DFT results

formula & symmetry & system & observed & functional & remark & result \\
\hline
SrSnF6 & R-3 & - & - & DFT-PBEsol & - & arithmetic mean of the Voigt and Reuss shear moduli 18.16 GPa; modulus of elasticity (Hill average) 47.90 GPa; single-crystal elastic constant C11 69.47 GPa; single-crystal elastic constant C12 38.24 GPa; single-crystal elastic constant C13 18.70 GPa \\
zircon-type LuPO4 & I41/amd & - & bulk modulus 169.3 GPa (Hill average of elastic constants measured by Brillouin scattering) & DFT-r2SCAN & - & K_0 165 GPa \\
C49 HfSi2 & Cmcm & at 16 GPa & - & DFT-PBEsol & without LO-TO splitting & highest optical phonon frequency at Γ 494 cm-1 \\
In4Al2AsBi5 & P3m1 & same cell size and shape as In4Al2AsSb5 & - & DFT-PBEsol & - & wavenumber of the lowest-lying optical phonon at the Brillouin zone centre (negative if imaginary) 11.19 cm-1 \\
TiAlH6 & R-3 & - & - & DFT-PBEsol & doubtful: the cell is unstable against strain in DFT & single-crystal elastic constant C11 52.09 GPa; single-crystal elastic constant C12 40.58 GPa; single-crystal elastic constant C13 28.99 GPa; single-crystal elastic constant C33 137.8 GPa; single-crystal elastic constant C44 23.07 GPa \\
MoN & P63/mmc & -2.4% biaxial strain in the (10-10) plane & - & DFT-HSE06 & without LO-TO splitting & highest optical phonon frequency at Γ 678 cm-1 \\
K2NaLiSe2 & P-4m2 & - & - & DFT-r2SCAN & - & low-frequency dielectric constant 9.0 \\
Cd4SSe3 & R3m & - & - & PET-OMat-S (machine-learned potential) & - & volume 28.9 Å³/atom \\
RbCo2P2 & I4/mmm & same cell size and shape as CsCo2P2 & - & DFT-HSE06 & - & calculated band gap 0.00 eV \\
TiIr2In & I4/mmm & on the lattice of HfIr2In & - & DFT-PBEsol & - & near-Fermi-level density of states (DOS, window half-width ≈ 0.2 eV) 0.301 states/eV per atom; Fermi velocity averaged over the Fermi surface 6.584 10⁵ m/s; c-axis Drude plasma frequency 7.452 eV; ρ × λ parallel to the c axis 6.152 10⁻¹⁶ Ω m² \\
KYSe2 & R-3m & - & - & PET-OMat-S (machine-learned potential) & - & wavenumber of the lowest-lying optical phonon at the Brillouin zone centre (negative if imaginary) 94.43 cm-1 \\
TaMoVCrC2 & P4mm & uniaxial [110] strain of +1% & - & MS-PBEl & - & near-Fermi-level density of states (DOS, window half-width ≈ 0.2 eV) 0.506 states/eV per atom; strain energy per atom 1.960 meV/atom; applied uniaxial stress (σ > 0 for tension) 5.580 GPa \\